Calculated properties

As1 In4 N3 (space group P-43m, #215), neutral As antisite on the In site, relative to the pure elements, supercell of 32 atoms
functional: DFT (PBE)
E_f: 0.71 eV

Cd1 Mg2 O3 (space group I-4m2, #119)
functional: HSE06@PBE
computed width of the largest electronic gap close to E_F: 2.874 eV
computed energy of the lowest unoccupied state relative to the highest occupied state: 2.874 eV

HfZrTa2Te8 (space group P2/m)
functional: DFT-LDA
remark: doubtful: it includes the strain energy of another functional's geometry
heat of formation: -0.57 eV atom⁻¹

S3 Se2 Zn5(11-20) surface (space group R3m, #160), film thickness 7.7 Å
functional: DFT (PBEsol)
VBM depth below vacuum: 5.95 eV

Na2 Te1 (space group I4/mmm, #139)
functional: PET-MAD-S 1.6+D3(BJ) (machine-learned potential)
volume: 31.0 Å³/atom
lab value: Na2 Te1 (Fm-3m): volume = 32.42 Å³/atom (diffraction)

Ge1 Sc2 Te4, Hg substitutional on Sc in a sheet, 1 out of 8
functional: DFT (PBEsol)
energy of substitution: 3.05 eV

Ge1 N2 O1 Si1 (space group P1, #1), neutral N vacancy (next to 2 Ge and 1 Si), 30-atom host supercell
functional: r2SCAN meta-GGA
computed width of the largest electronic gap close to E_F: 1.339 eV
computed energy of the lowest unoccupied state relative to the highest occupied state: 0.982 eV

Al2 Ga1 P3(010) surface (space group Imm2, #44), film thickness 17.5 Å
functional: DFT-LDA
surface energy per unit area: 1.12 J m-2

Cl2 I1 Y3, free-standing 2D crystal
functional: HSE06 hybrid DFT
work function φ: 4.46 eV

Hf1 O4 Si1 (space group P4/nbm, #125)
functional: SevenNet-l3i5 (machine-learned potential)
heat of formation: -3.05 eV atom⁻¹
lab value: Hf1 O4 Si1 (hafnon (zircon structure), I41/amd): formation enthalpy = -2050.6 kJ/mol, or -3.5422 eV/atom (298 K, drop solution calorimetry)

Al1 As1 In1 P1 (space group R3m, #160), neutral In vacancy, 28-atom host supercell
functional: DFT (PBE)
remark: doubtful: the moment doesn't fit the electron count, so bands are partly filled on this k-mesh
computed width of the largest electronic gap close to E_F: 0.429 eV
computed energy of the lowest unoccupied state relative to the highest occupied state: 0.000 eV

Si2 Ti1 Zr1 (space group Pmn2_1, #31)
functional: DFT (PBEsol)
a-axis length: 3.698 Å
lattice constant b: 6.694 Å
unit-cell parameter c: 5.138 Å
D_calc: 5.098 g/cm^3
average nearest-neighbor distance ⟨d_NN⟩: 2.524 Å
shortest interatomic distance d_min: 2.425 Å